- ordered W0.5Mo0.5O3 [Pm]: LDA V/N 11.8 Å^3/atom
- MoWTaP3 [Cm]: PET-OMAD-S (machine-learned potential) V/N 14.6 Å^3/atom
- PAsO4 [Cmcm]: SevenNet-0 (machine-learned potential) V/N 12.7 Å^3/atom [observed: PAsO4 (Pnma): volume 12.71 Å³/atom (diffraction)]
- Cu3Co [C2/m]: PBEsol V/N 11.1 Å^3/atom
- Ga2Pt2Y [I4/mmm], -4.5% biaxial strain in the (110) plane: PBE V/N 18.7 Å^3/atom
- Nb2VTaO10 [P1], -1.5% biaxial strain in the (010) plane: MACE-MPA-0 (machine-learned potential) V/N 13.9 Å^3/atom
- Ni3Co3Fe2 [P4mm]: PBEsol V/N 10.6 Å^3/atom
- ordered Cd0.5Hg0.5Se [P3m1]: SevenNet-l3i5 (machine-learned potential) V/N 30.4 Å^3/atom
- KNiS6I [P312]: PBEsol V/N 25.7 Å^3/atom
- BAlAsSb [Pm]: PBEsol V/N 20.5 Å^3/atom
- Ta2O5 (tantalum pentoxide) [Pmmn]: MACE-MPA-0 (machine-learned potential) (remark: doubtful) V/N 14.2 Å^3/atom [observed: Ta2O5 (Pmmm): volume 12.73 Å³/atom (diffraction)]
- SnZnAc2 [Fm-3m], -1% biaxial strain in the (001) plane: MACE-MPA-0 (machine-learned potential) V/N 32.4 Å^3/atom
- β-quartz silica, +1.5% biaxial strain in the (0001) plane: rigid-ion Morse (force field) V/N 14.0 Å^3/atom [observed: unstrained SiO2 (P6222): volume 13.23 Å³/atom (diffraction)]
- MoFe2 [P6_3/mmc], +1% biaxial strain in the (10-10) plane: EAM (force field) V/N 13.3 Å^3/atom
- Al6N2As3Sb [P3m1]: PET-MAD-S 1.6 (machine-learned potential) V/N 19.2 Å^3/atom
- AlB5Sb6 [Pm]: vdW-DF-C09 V/N 20.2 Å^3/atom
- LuAuGe [P63mc], -0.75% uniaxial strain along [11-20]: PBE V/N 20.4 Å^3/atom [observed: unstrained LuAuGe (P63mc): volume 19.68 Å³/atom (diffraction)]
- ordered W0.25Mo0.75S0.75Se1.25 [Pm]: vdW-DF V/N 21.9 Å^3/atom
- WP [F-43m], at 10 GPa: AM05 V/N 18.3 Å^3/atom [observed: WP (Pnma) at ambient pressure: volume 14.39 Å³/atom (diffraction)]
- AuCd [P-6m2]: PBE V/N 19.7 Å^3/atom [observed: AuCd (Pm-3m): volume 18.30 Å³/atom (diffraction)]
- Ti2CN [R-3m]: PET-MAD-S 1.6 (machine-learned potential) V/N 9.9 Å^3/atom
- ordered Hf0.5Ti0.5VO4 [P2]: PBEsol V/N 11.6 Å^3/atom
- Te [Pm-3m], -2.4% biaxial strain in the (001) plane: PET-OMAD-S (machine-learned potential) V/N 30.3 Å^3/atom [observed: unstrained Te (P3221): volume 33.77 Å³/atom (diffraction)]
- ordered Zn0.5Mg0.5S0.5Se0.5 [P3m1], at 1.5 GPa: PBE V/N 22.8 Å^3/atom